We ran r²SCAN+rVV10 on gallium substituting for silicon in beta-silicon nitride (1 in 12) (remark: doubtful: the moment doesn't fit the electron count, so bands are partly filled on this k-mesh) and found that its computed widest gap in the density of states around E$_F$ is 4.782 eV and its computed gap between the highest occupied and lowest unoccupied levels is 0.000 eV. Experimentally, undoped Si3N4 (amorphous) has a band gap of 5.0 eV (298 K).
We ran r²SCAN+rVV10 on S$_4$SeZn$_5$ (R3m, #160) and found that its computed widest gap in the density of states around E$_F$ is 2.145 eV and its computed gap between the highest occupied and lowest unoccupied levels is 2.145 eV.
When a neutral native oxygen interstitial in GeHf$_2$O$_8$Si (I$\bar{4}$m2, #119) (48-atom cell) is calculated with HSE06@PBE, the computed widest gap in the density of states around E$_F$ is 6.508 eV and the computed gap between the highest occupied and lowest unoccupied levels is 6.508 eV.
We ran r²SCANh on Te substituting for Br in wurtzite AgBr (P63mc) (1 in 24) and found that its computed widest gap in the density of states around E$_F$ is 1.357 eV, its computed gap between the highest occupied and lowest unoccupied levels is 0.536 eV, its total spin moment m$_s$ of the cell is 1 μB and its largest local spin magnetic moment μ$_{spin}$ is 0.275 μB. Measurements on undoped AgBr (Fm-3m) find a band gap of 2.69 eV.
We ran HSE06@PBE on Ta substituting for Zr in reidite (ZrSiO4) (I41/a) (1 in 4) and found that its computed widest gap in the density of states around E$_F$ is 3.883 eV, its computed gap between the highest occupied and lowest unoccupied levels is 2.276 eV, its total spin moment m$_s$ of the cell is 1 μB and its largest local spin magnetic moment μ$_{spin}$ is 0.732 μB. When undoped ZrSiO4 (amorphous) is measured, the band gap is 6.0 eV.
When Al substituting for Mg (next to 1 S and 3 Te) in Mg3S2Te (P3m1) (1 in 12) is calculated with r²SCAN+rVV10, the computed widest gap in the density of states around E$_F$ is 2.020 eV and the computed gap between the highest occupied and lowest unoccupied levels is 0.000 eV.
When Ge3Si13 (Cm) is calculated with DFT (LDA), the computed widest gap in the density of states around E$_F$ is 0.469 eV and the computed gap between the highest occupied and lowest unoccupied levels is 0.469 eV.
We ran DFT-PBEsol on aluminum substituting for tin in HfS$_4$Sn (Imma, #74) (1 in 4) and found that its computed widest gap in the density of states around E$_F$ is 0.254 eV and its computed gap between the highest occupied and lowest unoccupied levels is 0.000 eV.
We ran revPBE on neutral lithium at an interstitial site in CoGa$_2$O$_4$ (cobalt gallate) (Fd$\bar{3}$m, #227) (28-atom cell) (remark: doubtful: the moment doesn't fit the electron count, so bands are partly filled on this k-mesh) and found that its computed widest gap in the density of states around E$_F$ is 0.247 eV and its computed gap between the highest occupied and lowest unoccupied levels is 0.000 eV. Experimentally, undoped CoGa2O4 (spinel, Fd-3m) has a band gap of 3.55 eV.
We ran HSEsol on Mo$_2$S$_3$Se (P3m1, #156) and found that its computed widest gap in the density of states around E$_F$ is 1.210 eV and its computed gap between the highest occupied and lowest unoccupied levels is 1.210 eV. As measured, Mo2S3Se (alloy, P63/mmc) has an optical gap of 1.79 eV (1 layer, photoluminescence).
We ran DFT-PBE on iron substituting for manganese (site 1 of 2) in Mn$_2$O$_4$Y (C2/c, #15) (12.5% Fe) (remark: not the ground state) and found that its computed widest gap in the density of states around E$_F$ is 0.527 eV and its computed gap between the highest occupied and lowest unoccupied levels is 0.000 eV.
We ran r²SCAN+D3(BJ) on Sb substituting for Se in trigonal Se (P3121) (1 in 27) and found that its computed widest gap in the density of states around E$_F$ is 0.354 eV and its computed gap between the highest occupied and lowest unoccupied levels is 0.000 eV. As measured, undoped Se (P3121) has a band gap of 1.8 eV (0 K).
We ran SCAN on neutral lithium at an interstitial site in cristobalite-like boron phosphate (30-atom cell) and found that its computed widest gap in the density of states around E$_F$ is 7.941 eV and its computed gap between the highest occupied and lowest unoccupied levels is 0.000 eV.
When a neutral vacancy on the nitrogen sublattice (site 6 of 8) in GeN$_8$Si$_5$ (Pm, #6) (28-atom cell) is calculated with DFT-PBE, the computed widest gap in the density of states around E$_F$ is 1.176 eV and the computed gap between the highest occupied and lowest unoccupied levels is 0.000 eV.
When Cd$_3$S$_2$Se (P3m1, #156) is calculated with AM05, the computed widest gap in the density of states around E$_F$ is 0.738 eV and the computed gap between the highest occupied and lowest unoccupied levels is 0.738 eV.
When neutral antisite germanium on the silicon sublattice (site 3 of 3) in Ge$_2$SiSn (Cm, #8) (36-atom cell) is calculated with hybrid DFT (HSE06), the computed widest gap in the density of states around E$_F$ is 0.565 eV and the computed gap between the highest occupied and lowest unoccupied levels is 0.565 eV.